formula  space group  expt.  functional  result
Ge3As2P  C2/m  -  r2SCAN+rVV10  mean linear thermal expansion coefficient at 300 K within the full quasi-harmonic approximation (r2SCAN) 7.0 ×10⁻⁶ K⁻¹; proportion of the positive part of the thermal expansion coefficient α at 300 K cancelled by phonons with Grüneisen parameter γ < 0, from the r2SCAN functional 4 %; largest principal value of the r²SCAN thermal expansion tensor at 300 K 8.9 ×10⁻⁶ K⁻¹; lowest linear thermal expansion coefficient in any direction at 300 K (r2SCAN) 5.0 ×10⁻⁶ K⁻¹; minimum axial CTE at 300 K (r2SCAN+vdW) 5.0 ×10⁻⁶ K⁻¹
Cu<sub>2</sub>SiSe<sub>2</sub>S  Cmc2<sub>1</sub>, #36  -  r2SCAN  mean linear thermal expansion coefficient at 300 K within the full quasi-harmonic approximation (r2SCAN) 12.2 ×10⁻⁶ K⁻¹; proportion of the positive part of the thermal expansion coefficient α at 300 K cancelled by phonons with Grüneisen parameter γ < 0, from the r2SCAN functional 1 %
LiSn<sub>4</sub>Se<sub>8</sub>  F-43m, #216  -  r2SCAN+rVV10  mean linear thermal expansion coefficient at 300 K within the full quasi-harmonic approximation (r2SCAN) 13.7 ×10⁻⁶ K⁻¹; proportion of the positive part of the thermal expansion coefficient α at 300 K cancelled by phonons with Grüneisen parameter γ < 0, from the r2SCAN functional 2 %; Eα² at 300 K (Young's modulus E, mean linear CTE α from dispersion-corrected r2SCAN) 7.9 J/(m³ K²)
Cr3B4  Immm  linear thermal expansion coefficient = 11.8 10⁻⁶/K (Ta3B4 type)  r2SCAN  mean linear thermal expansion coefficient at 300 K within the full quasi-harmonic approximation (r2SCAN) 6.1 ×10⁻⁶ K⁻¹; proportion of the positive part of the thermal expansion coefficient α at 300 K cancelled by phonons with Grüneisen parameter γ < 0, from the r2SCAN functional 0.00 %
Sc3SbTe2  R-3m  -  r2SCAN+rVV10  mean linear thermal expansion coefficient at 300 K within the full quasi-harmonic approximation (r2SCAN) 12.4 ×10⁻⁶ K⁻¹; proportion of the positive part of the thermal expansion coefficient α at 300 K cancelled by phonons with Grüneisen parameter γ < 0, from the r2SCAN functional 0.00 %
Zn3V2O8  Cmce  linear thermal expansion coefficient = 18.1 10⁻⁶/K (298 to 873 K, mean coefficient)  r2SCAN  mean linear thermal expansion coefficient at 300 K within the full quasi-harmonic approximation (r2SCAN) 11.2 ×10⁻⁶ K⁻¹; proportion of the positive part of the thermal expansion coefficient α at 300 K cancelled by phonons with Grüneisen parameter γ < 0, from the r2SCAN functional 0.00 %
BaSr<sub>2</sub>Y<sub>6</sub>O<sub>12</sub>  P-6, #174  -  r2SCAN  mean linear thermal expansion coefficient at 300 K within the full quasi-harmonic approximation (r2SCAN) 10.2 ×10⁻⁶ K⁻¹; proportion of the positive part of the thermal expansion coefficient α at 300 K cancelled by phonons with Grüneisen parameter γ < 0, from the r2SCAN functional 0.00 %
Ba<sub>2</sub>CdTe<sub>3</sub>  Pnma, #62  -  r2SCAN+rVV10  mean linear thermal expansion coefficient at 300 K within the full quasi-harmonic approximation (r2SCAN) 17.7 ×10⁻⁶ K⁻¹; proportion of the positive part of the thermal expansion coefficient α at 300 K cancelled by phonons with Grüneisen parameter γ < 0, from the r2SCAN functional 0.00 %; adiabatic temperature change with pressure dT_ad/dP (300 K, r2SCAN with dispersion) 13.31 K/GPa
CaNi<sub>2</sub>Al  Pmma, #51  -  r2SCAN  mean linear thermal expansion coefficient at 300 K within the full quasi-harmonic approximation (r2SCAN) 14.6 ×10⁻⁶ K⁻¹; proportion of the positive part of the thermal expansion coefficient α at 300 K cancelled by phonons with Grüneisen parameter γ < 0, from the r2SCAN functional 0.00 %
BaZnO2  P3121  -  r2SCAN  mean linear thermal expansion coefficient at 300 K within the full quasi-harmonic approximation (r2SCAN) 10.2 ×10⁻⁶ K⁻¹; proportion of the positive part of the thermal expansion coefficient α at 300 K cancelled by phonons with Grüneisen parameter γ < 0, from the r2SCAN functional 2 %
ScInF6  R-3  -  r2SCAN  mean linear thermal expansion coefficient at 300 K within the full quasi-harmonic approximation (r2SCAN) 41.0 ×10⁻⁶ K⁻¹; proportion of the positive part of the thermal expansion coefficient α at 300 K cancelled by phonons with Grüneisen parameter γ < 0, from the r2SCAN functional 12 %; lowest linear thermal expansion coefficient in any direction at 300 K (r2SCAN) -15.7 ×10⁻⁶ K⁻¹; largest principal value of the r²SCAN thermal expansion tensor at 300 K 66.1 ×10⁻⁶ K⁻¹
stannite SnHgCu2Te4  -  -  r2SCAN  mean linear thermal expansion coefficient at 300 K within the full quasi-harmonic approximation (r2SCAN) 11.4 ×10⁻⁶ K⁻¹; proportion of the positive part of the thermal expansion coefficient α at 300 K cancelled by phonons with Grüneisen parameter γ < 0, from the r2SCAN functional 11 %; adiabatic compression heating coefficient at 300 K calculated with the r²SCAN functional 7.18 K/GPa